Cs3Mo2O6F3 (P63/mmc): calculated and measured properties

Volume
- calculated, DFT-r2SCAN: 19.45 Å³/atom
- expt.: 19.06 Å³/atom (diffraction)